DFT results

formula & space group & case & method & remark & result & experimental value \\
\hline
Li5PS4Cl2 & Amm2 & - & LDA & - & calculated band gap 2.54 eV & - \\
Y$_{3}$InN$_{4}$ & Pm-3m, #221 & - & HSE06 & - & calculated smallest direct gap 0.694 eV & - \\
BiAlO3 & I4/mcm & on the lattice of InAlO3 & HSEsol & - & calculated smallest direct gap 2.974 eV & - \\
MgBe4Au3 & R3 & - & MACE-MPA-0 (machine-learned potential) & - & elastic constant C44 29.61 GPa; Poisson's ratio (Hill average) 0.401; longitudinal speed of sound in a polycrystal 4.019 km/s; transverse speed of sound in a polycrystal 1.634 km/s; elastic Debye temperature 233.8 K & - \\
Sc$_{2}$GeSiO$_{7}$ & Cm, #8 & - & PBE & - & calculated band gap 4.51 eV & - \\
ZrSi$_{3}$O$_{8}$ & P-4m2, #115 & - & SevenNet-0 (machine-learned potential) & - & volume 20.4 Å³ per atom & - \\
ordered Sn$_{0.5}$Si$_{0.5}$O$_{2}$ & C2, #5 & - & PBEsol & - & energy of formation -2.04 eV per atom & - \\
Sr$_{2}$HfTiO$_{6}$ & I4/m, #87 & - & PBEsol & - & energy of formation -3.37 eV per atom & - \\
tetragonal La2ScRuO6 & P4/mmm & under 6 GPa pressure & PBEsol & - & lattice constant a 3.928 Å; lattice constant c 7.884 Å; density 7.097 g/cm³; mean distance to the nearest neighbour 2.119 Å; shortest distance from Ru to its first shell of neighbours 1.947 Å; longest distance from Ru to its first shell of neighbours 1.964 Å & - \\
NaLiCl2 & P4/mmm & - & WC & - & bulk modulus 29 GPa & - \\
GaAlPSb & I212121 & - & PBE & - & lowest optical phonon at the zone centre (negative if imaginary) 78.20 cm⁻¹ & - \\
TaVSiGe & Pmm2, #25 & - & rSCAN & - & calculated band gap 0.00 eV & - \\
WZ InAs & - & - & HSE06 & doubtful: the result may have an error that comes from the set-up or the analysis & calculated smallest direct gap 0.509 eV & InAs (wurtzite, P63mc): band gap = 0.44 eV (nanostructure, 300 K, polarized photocurrent spectroscopy) \\
Na$_{4}$ZnTe$_{2}$Cl$_{2}$ & I4/mmm, #139 & - & PBE & - & density of states within about 0.2 eV of the Fermi level 0.175 states/eV per atom & - \\
orthorhombic WNb2ReS8 & Pmm2 & -2% biaxial strain parallel to (001) & optB88-vdW & - & density of states within about 0.4 eV of the Fermi level 0.271 states/eV per atom & - \\
Rb$_{2}$MnF$_{4}$ & I4/mmm, #139 & - & PBE & - & largest spin moment on one atom 4.499 μB & - \\